1. InGa2As3 in No. 119: GGA-PBEsol a-axis lattice constant 4.094 Å, c-axis length 17.53 Å
2. wurtzite ZnTe: PBE0@PBE computed E_gap 2.67 eV [experimental value: ZnTe (P63mc): band gap 2.3 eV (nanostructure, micro-photoluminescence of single nanowires at room temperature)]